## ZrGeN2 (R-3m, rhombohedral)
MACE-MPA-0 (machine-learned potential) results
volume per atom: 13.6 Å^3/atom

## gallium aluminum nitride GaAlN2 (P3m1, trigonal), +2.25% biaxial strain in the (0001) plane
PET-OMat-S (machine-learned potential) results
volume per atom: 11.6 Å^3/atom

## Ge2SSe (Amm2, orthorhombic)
DFT-LDA results
volume per atom: 19.7 Å^3/atom

## Co2NiIn (I4/mmm)
GGA-PBE results
volume per atom: 13.2 Å^3/atom

## WVS2Se2 (P3m1, trigonal)
PBE+D3(BJ) results
volume per atom: 18.2 Å^3/atom

## Ti4CN3 (Cmmm, orthorhombic)
PET-OMat-S (machine-learned potential) results
volume per atom: 9.8 Å^3/atom

## hafnium titanium nitride HfTi4N5 (I4/m, tetragonal), -3% biaxial strain in the (100) plane
r²SCAN results
volume per atom: 9.6 Å^3/atom

## In2AlP2As (P3m1), at 2 GPa
MACE-MPA-0 (machine-learned potential) results
volume per atom: 24.8 Å^3/atom

## manganese cobalt arsenide MnCoAs (P4/nmm, tetragonal)
PET-OMat-S (machine-learned potential) results
volume per atom: 13.3 Å^3/atom

## zinc-blende aluminum arsenide, -4.5% biaxial strain in the (110) plane
DFT-LDA results
volume per atom: 21.0 Å^3/atom
experiment: unstrained AlAs (F-43m): volume 22.67 Å³/atom (diffraction)

## R-Nb2O5 (C2/m), +2% uniaxial strain along [100]
PW91 results
volume per atom: 14.8 Å^3/atom
experiment: unstrained Nb2O5 (C2/m): volume 14.64 Å³/atom (diffraction)

## CuGaSiO4 (Cc), -0.5% biaxial strain in the (001) plane
r²SCAN+D4 results
volume per atom: 11.1 Å^3/atom

## BPO4 (I-4), at 15 GPa
GGA-PBEsol results
volume per atom: 8.7 Å^3/atom
experiment: BPO4 (P3121) at ambient pressure: volume 9.48 Å³/atom (diffraction)

## magnesium zinc oxide MgZnO2 (P3m1, trigonal)
r²SCAN+rVV10 results
volume per atom: 11.7 Å^3/atom

## strontium aluminum tin oxide SrAl2SnO6 (P4/mmm, tetragonal)
GGA-PBE results
volume per atom: 10.6 Å^3/atom

## FePt2Mn (Pmmm), -1% uniaxial strain along [010]
PET-OMat-S (machine-learned potential) results
volume per atom: 12.9 Å^3/atom

## Mo3WS8 (Imm2), +2% biaxial strain in the (010) plane
GFN1-xTB (tight binding) results
remark: doubtful: it relaxed to a cell whose proportions differ from the given one's by over 8%
volume per atom: 18.2 Å^3/atom

## AlGe2TaO6 (Fm-3m, cubic)
GGA-PBE results
volume per atom: 11.6 Å^3/atom

## TiSnS3Te (P3m1)
PBE+D3(BJ) results
volume per atom: 22.5 Å^3/atom

## cubic double perovskite WCdSr2O6 (Fm-3m, cubic)
revTPSS results
volume per atom: 14.1 Å^3/atom

## In2Mn2O7 (Fd-3m), spins alternating (001) planes
GGA-PBEsol results
volume per atom: 10.4 Å^3/atom

## Mn-Fe-Ni compound MnFeNi2 (Pmmm, orthorhombic), +2% biaxial strain in the (001) plane
PET-OMat-S (machine-learned potential) results
remark: doubtful: it relaxed to a cell whose proportions differ from the given one's by over 8%
volume per atom: 12.0 Å^3/atom

## hafnium nickel germanide HfNiGe (F-43m, cubic), +2% biaxial strain in the (001) plane
r²SCAN results
volume per atom: 16.9 Å^3/atom

## InBSb2 (R3m, rhombohedral)
GGA-PBEsol results
volume per atom: 25.6 Å^3/atom